Simulation summary

ordered GeS0.5Se0.5 in Pmc2_1, #26
functional: PBE0@PBE
calculated E_g: 1.93 eV
measured: GeS0.5Se0.5 (alloy, Pnma): band gap 1.28 eV (optical absorption)

Al2Mg6Sr in P4/mmm, #123
functional: DFT-r2SCAN
a: 4.612 Å
c: 10.25 Å
theoretical density: 2.188 g/cm^3
average nearest-neighbor distance: 2.933 Å
average distance d_avg from Al to the 5 nearest atoms: 2.788 Å